Computed values

Fe₂MnN (space group I4/mmm)
functional: r²SCAN
atomic volume: 11.0 Å3/atom

Cs₃IO₄ (space group Imm2)
functional: r²SCAN+rVV10
atomic volume: 24.0 Å3/atom

LiN₃Si₂ (space group P6₁)
functional: r²SCAN
formation energy per atom: -1.26 eV/atom

B₄CoHf₂W (space group Immm)
functional: GGA-PBE
B0: 216 GPa

ordered PaGe₂.₂₅Si₀.₇₅ (space group P4/mmm)
functional: r²SCAN
formation energy per atom: -0.38 eV/atom

Mg₅Pr₃Te₈ (space group P3m1)
functional: r²SCAN
atomic volume: 33.6 Å3/atom

Cu₂K₂Se₄Sn (space group Ibam)
functional: GGA-PBE
atomic volume: 27.0 Å3/atom

C₂Cs₂O₈Pb₂ (space group C2/m)
functional: r²SCAN
calculated density: 5.15 g/cc
energy relative to competing phases: 108 meV per atom
E_coh: 4.66 eV/atom

B1 sodium hydride
functional: diffusion Monte Carlo on cohesion (with LDA's fixed nodes)
diffusion Monte Carlo cohesive energy: 2.02 eV/atom
observed: cohesive energy = 1.98 eV per atom

chromium(II) bromide (space group Pnnm)
functional: r²SCAN+U+rVV10
atomic volume: 26.8 Å3/atom

MgNi₁₁ (space group C2/m)
functional: r²SCAN
net magnetic moment μ: 0.59 μ_B/atom

HgRb₂SiTe₄ (space group I4̄2m)
functional: HSE
calculated band gap: 1.72 eV

CsF₆NaTh (space group P3̄)
functional: r²SCAN
formation energy per atom: -3.86 eV/atom

Li₄MnNi₃O₈ (space group R3̄m)
functional: r²SCAN
atomic volume: 8.4 Å3/atom

AgRb₂S₄Ta (space group Fddd)
functional: r²SCAN+rVV10
atomic volume: 29.0 Å3/atom
observed: volume = 29.64 Å³/atom (diffraction)

NiBO3 (space group R-3)
functional: HSE
calculated smallest direct gap: 1.66 eV